With r2SCANh, we obtain for Na3SbO4 in #13 (remark: without LO-TO splitting) a highest optical phonon frequency at Γ of 680 cm⁻¹.

With r2SCAN+rVV10, we obtain for Cu2CdGeSe2S2 in #5 (remark: without LO-TO splitting) a highest optical phonon frequency at Γ of 360 cm⁻¹.

Calculations on LaVO3 in Pnma with r2SCAN+U (remark: without LO-TO splitting) yield a highest optical phonon frequency at Γ of 676 cm⁻¹.

With r2SCAN+U, we obtain for Bi2NiMnO6 in #15 (remark: without LO-TO splitting) a highest optical phonon frequency at Γ of 639 cm⁻¹.

Calculations on Pb3O4 in #55 with r²SCAN (remark: without LO-TO splitting) yield a highest optical phonon frequency at Γ of 516 cm⁻¹. Experiment gives Pb3O4 (minium, P42/mbc) a highest zone-centre phonon of 548 cm⁻¹ (powder, 295 K, micro-Raman).

Calculations on Sc2Ti2O7 in #12 with r²SCAN (remark: without LO-TO splitting) yield a highest optical phonon frequency at Γ of 889 cm⁻¹.

With r2SCAN0, we obtain for protoenstatite (MgSiO3) (remark: without LO-TO splitting) a highest optical phonon frequency at Γ of 1192 cm⁻¹. Measurements on MgSiO3 (R-3) find a highest zone-centre phonon of 802 cm⁻¹ (powder, 293 K, Raman spectroscopy).

Calculations on Mn3TeO6 in R-3 with r2SCAN+U (remark: without LO-TO splitting) yield a highest optical phonon frequency at Γ of 708 cm⁻¹.

Calculations on LiYMgMoO6 in #4 with r²SCAN (remark: without LO-TO splitting) yield a highest optical phonon frequency at Γ of 830 cm⁻¹.

With r²SCAN, we obtain for BiScO3 in #161 (remark: without LO-TO splitting) a highest optical phonon frequency at Γ of 668 cm⁻¹.

With r2SCAN+rVV10, we obtain for PbPr2Se4 in #122 (remark: without LO-TO splitting) a highest optical phonon frequency at Γ of 177 cm⁻¹.

Calculations on CuZn2AlTe4 in #82 with r²SCAN (remark: without LO-TO splitting) yield a highest optical phonon frequency at Γ of 313 cm⁻¹.